DFT results

Within HSE, TiTe (P-6m2) is found to have a calculated band-gap energy of 0.00 eV. Within r²SCAN, GeSi3O8 (Cmmm) is found to have an average volume per atom of 8.2 Å³/atom. AgNO3 (R3c) was studied in HSE12s, where its calculated lowest direct band-gap energy E_dir equals 3.596 eV. WTiSi2C4 (P3m1) was studied in GGA-PBEsol, where its minimum optical phonon frequency ω_min at the Γ point (imaginary modes negative) equals 57.55 cm⁻¹. β-cristobalite SiO2 (I-42d) (under uniaxial strain of +1% in the [100] direction) was studied in PET-OMat-S+D3(BJ) (machine-learned potential), where its average volume per atom equals 14.9 Å³/atom. Experiment gives unstrained SiO2 (P3221) a volume of 12.54 Å³/atom (diffraction). Within GGA-PBEsol, Cs3FI2 (P-3m1) is found to have an elastic stiffness coefficient c13 of 10.81 GPa, an elastic stiffness coefficient c33 of 22.86 GPa, an elastic stiffness coefficient c44 of 10.13 GPa and a Poisson's ratio (Voigt–Reuss–Hill average) of 0.363. chalcopyrite CdSnAs2 (I-42d) was studied in HSE, where its calculated lowest direct band-gap energy E_dir equals 0.282 eV. In experiments on CdSnAs2 (I-42d), the band gap is 0.26 eV. Within r²SCAN+SOC, Ti3HfCN3 (P4mm) is found to have an electronic density of states near the Fermi level (within about 0.2 eV) of 0.342 states/eV per atom.